NbCrSe₄ (space group P6̄m2) / rev-vdW-DF2 (remark: doubtful) / ρ_calc: 6.407 g/cm^3 / average nearest-neighbour interatomic distance: 2.523 Å / lattice constant a: 3.348 Å / lattice parameter c: 12.30 Å / mean Cr-site bond distance (CN = 6): 2.461 Å
CdMg₂O₃ (space group C2/m), +1.5% biaxial strain in the (100) plane, other dimensions held / LDA / effective mass of electrons: 0.26 m0
Fe₃Pt₃CoMn (space group P4̄m2) / PBE / atomic volume: 13.6 Å³ per atom
Ta2MoSi6 (space group C222) / PW91 (remark: doubtful: it includes the strain energy of another functional's geometry) / ΔHf: -0.41 eV atom⁻¹
Sn₆Mn₆Sc (space group P6/mmm), no spin / PBEsol / computed energy band gap: 0.00 eV
Sn₃Ni₂₀C₆ (space group Fm3̄m) / PBE / lattice constant a: 10.58 Å
Janus SnSSe / TPSS (remark: doubtful: it includes the strain energy of another functional's geometry) / ΔHf: -0.39 eV atom⁻¹
BaSeO (space group Cc) / MACE-MPA-0 (machine-learned potential) (remark: doubtful: it relaxed to a cell whose proportions differ from the given one's by over 8%) / bulk modulus B0: 36 GPa
LiLaCdSb2 (space group Pmmm), at 5 GPa / SevenNet-0 (machine-learned potential) / atomic volume: 24.4 Å³ per atom
SnFe₂SrO₆ (space group P4/mmm) / PBE / spin polarization near the Fermi level: -1.96 % / maximum local spin moment: 2.845 μ_B
Al4TeSeS2, sheet / PBE+D3(BJ) / computed energy band gap: 1.63 eV
ordered Hf₀.₅Zr₀.₂₅Ti₀.₂₅O₂ (space group P4̄2m) / r2SCAN / lattice constant a: 5.039 Å / lattice parameter c: 5.062 Å / ρ_calc: 8.063 g/cm^3 / average nearest-neighbour interatomic distance: 1.992 Å / shortest Zr–X distance (X in the first shell): 2.115 Å / distance from Zr to its farthest first-shell neighbor: 2.305 Å
cubic TiPbO₃ (space group Pm3̄m) / PBEsol0 / computed energy band gap: 3.48 eV
ordered AgCl₀.₂₅I₀.₇₅ (space group P3m1), +1% uniaxial strain along [11-20] / PBE+D3(BJ) / mean transverse strain ε_trans: -0.408 %
ordered Sn₀.₆₂₅Si₀.₃₇₅ (space group P3m1), +1.5% biaxial strain in the (0001) plane, other dimensions held / PW91 / D(E) averaged from about 0.2 eV below to about 0.2 eV above EF: 0.114 states/eV per atom / energy relative to the unstrained structure: 4.002 meV per atom / avg. in-plane stress (+ = tension): 1.490 GPa
CoFe₆Mn (space group I4/mmm) / revPBE / D(E) averaged from about 0.4 eV below to about 0.4 eV above EF: 0.912 states/eV per atom / spin polarization near the Fermi level: 28.56 % / maximum local spin moment: 2.330 μ_B
Pt₂HfSSe₅, two-dimensional structure, -1% uniaxial strain along a shortest lattice vector / PBE (remark: doubtful) / E_vac − E_CBM: 4.73 eV
ordered Hf₀.₂₅Ti₀.₇₅O₂ (space group C2/m) / PBE / computed energy band gap: 1.97 eV
ordered Mg₀.₂₅Cd₀.₅Zn₀.₂₅S (space group Pmmm) / PBE / atomic volume: 19.2 Å³ per atom
NiAs-type CuSn / r2SCAN / atomic volume: 18.6 Å³ per atom [observed: volume 19.33 Å³/atom (diffraction)]
ordered Sc₀.₄In₀.₄Al₀.₂N (space group Imm2) / mBJ / computed energy band gap: 2.34 eV
Fe₂LaBaO₆ (space group Fm3̄m), spins ferromagnetic / LAK (remark: doubtful: it includes the strain energy of another functional's geometry) / ΔHf: -2.53 eV atom⁻¹
WZ AlAs / PBE / ρ_calc: 3.601 g/cm^3 / average nearest-neighbour interatomic distance: 2.478 Å / lattice constant a: 4.042 Å / lattice parameter c: 6.641 Å / mean As-site bond distance (CN = 4): 2.480 Å [observed: AlAs (F-43m): density 3.79 g/cm³ (298 K)]
PtPdGeSi (space group Pmc21) / PBEsol / ΔHf: -0.59 eV atom⁻¹